## (111)-oriented L12 Fe<sub>3</sub>Pt surface, d<sub>slab</sub> = 6.4 Å
WC results
density of states within about 0.2 eV of the Fermi level: 1.304 states/eV per atom
spin polarisation near the Fermi level: -60.64 %
largest spin moment on one atom: 2.808 μB

## (110)-oriented cubic NbNiSi surface [#216], d<sub>slab</sub> = 9.9 Å
PBEsol results
mean distance to the nearest neighbour: 2.373 Å
distance between the film's outermost nuclei: 8.116 Å
shortest distance between two atoms: 2.302 Å

## MoSe<sub>2</sub>TaTe<sub>2</sub>, nanosheet
r²SCAN results
energy of mixing from TaMoTe4 and TaMoSe4 as such sheets: 5.524 meV/atom

## ordered Cs<sub>0.5</sub>K<sub>0.5</sub>Br, film with its surfaces parallel to the (11-20) planes, around 7 angstroms thick, outermost cesium swapped out for sodium
PBEsol results
mean distance to the nearest neighbour: 3.026 Å
height between the outermost atoms: 4.331 Å
distance from a replaced site to the nearest atom of the rest of the film: 2.857 Å

## MgInAlO4 [Imma], neutral In vacancy, 28-atom cell
PBEsol results
mean outward shift of the defect site's first shell of neighbours: 0.088 Å
largest shift of a host atom: 0.123 Å

## rhombohedral C<sub>2</sub>SiW [#160], neutral V<sub>C</sub> defect (4-fold site), 28-site supercell
PBE results
density of states within about 0.4 eV of the Fermi level: 0.397 states/eV per atom

## ZrSnTe4, neutral Te vacancy (next to 2 Sn and 1 Zr) in a sheet, 36-atom cell
r2SCAN+D3(BJ) results
density of states within about 0.4 eV of the Fermi level: 0.317 states/eV per atom

## In2AlSb3 [P3m1], (11-20) surface, 6.7 Å film
PBE results
remark: doubtful: it includes the strain energy of another functional's geometry
surface energy: 0.38 J/m2

## (11-20)-oriented trigonal C<sub>3</sub>Ta<sub>2</sub>Zr surface [#164], d<sub>slab</sub> = 9.6 Å
r²SCAN results
density of states within about 0.2 eV of the Fermi level: 0.335 states/eV per atom

## (11-20)-oriented L11 CuNi surface, d<sub>slab</sub> = 7.4 Å
LDA results
density of states within about 0.2 eV of the Fermi level: 1.208 states/eV per atom

## HfZrV2S8 [P1]
MACE-MPA-0 (machine-learned potential) results
volume: 18.1 Å³/atom

## NbS<sub>2</sub>, neutral Nb<sub>S</sub> defect in a sheet, 36-site supercell
r2SCAN+SOC results
remark: doubtful
work function: 5.27 eV

## orthorhombic B<sub>4</sub>Fe
PBE results
volume: 7.2 Å³/atom
experimental value: volume = 7.28 Å³/atom (diffraction)

## tetragonal ordered W<sub>0.5</sub>Mo<sub>0.5</sub>B [#119]
MACE-MPA-0 (machine-learned potential) results
bulk modulus: 417 GPa

## TaNbC2 [P-6m2], (11-20) surface, 3.7 Å film
PET-OMat-S (machine-learned potential) results
surface energy: 1.89 J/m2

## Pt3Al [P4/mbm]
PBEsol results
density of states within about 0.4 eV of the Fermi level: 0.528 states/eV per atom

## PbCdBr4 [P2/m], sheet, 2 layers
HSE06@PBE results
electron affinity: 3.67 eV

## Li, film with its surfaces parallel to the (110) planes, around 11 angstroms thick, outermost lithium swapped out for magnesium
PBEsol results
work function: 3.57 eV

## (10-10)-oriented NiAs-type CrTe surface [#194], d<sub>slab</sub> = 7.0 Å
revPBE results
remark: doubtful: it includes the strain energy of another functional's geometry
surface energy: 0.24 J/m2

## Ta2WMo2 [Cm]
EAM (force field) results
volume: 16.5 Å³/atom

## RuAl2Co [Fm-3m]
PBEsol results
density of states within about 0.2 eV of the Fermi level: 0.515 states/eV per atom
mean Fermi velocity: 4.674 10⁵ m/s

## trigonal PtTe<sub>2</sub> [#164]
LDA results
density of states within about 0.4 eV of the Fermi level: 0.411 states/eV per atom

## rhombohedral MoS<sub>2</sub>, nanosheet, 2L
r2SCAN+D3(BJ)-ATM results
mean electron mass: 0.43 m_e

## orthorhombic Co<sub>2</sub>MnMoP<sub>2</sub> [#31]
r²SCAN results
net moment: 0.78 μB/atom

## tetragonal CSi<sub>7</sub> [#115], Mg<sub>Si</sub> defect (site 2 of 4), site fraction 1/28
GFN1-xTB (tight binding) results
density of states within about 0.4 eV of the Fermi level: 0.158 states/eV per atom

## trigonal ordered Ga<sub>0.5</sub>Al<sub>0.5</sub>P [#156], neutral V<sub>Al</sub> defect (site 3 of 3), 36 atoms per supercell, pure elements as reference
PBE results
remark: doubtful: it includes the strain energy of another functional's geometry
defect formation energy: 4.75 eV

## (001)-oriented orthorhombic NbPS surface [#71], d<sub>slab</sub> = 17.9 Å
PBEsol results
work function: 5.10 eV

## tetragonal SeTe<sub>2</sub>Zn<sub>3</sub> [#119], neutral V<sub>Te</sub> defect, 30-site supercell
HSE06@PBE results
calculated widest gap near the Fermi level: 2.074 eV
calculated gap between filled and empty levels: 2.074 eV

## (001)-oriented monoclinic PdSb<sub>2</sub> surface [#15], d<sub>slab</sub> = 15.0 Å
LAK results
work function: 4.49 eV

## cubic ordered Mg<sub>0.25</sub>Zn<sub>0.75</sub>O [#221], P<sub>O</sub> defect (next to 2 Mg and 4 Zn), site fraction 1/16
LDA (VWN) results
remark: doubtful
net spin moment of the cell: 0.003 μB
largest spin moment on one atom: 0.001 μB

## monoclinic NbO<sub>4</sub>Y [#4]
MACE-MPA-0 (machine-learned potential) results
bulk modulus: 129 GPa

## (110)-oriented cubic BN surface, d<sub>slab</sub> = 6.4 Å
HSE06 results
calculated band gap: 3.65 eV
experimental value: bulk BN (cubic, F-43m): band gap = 6.5 eV (300 K)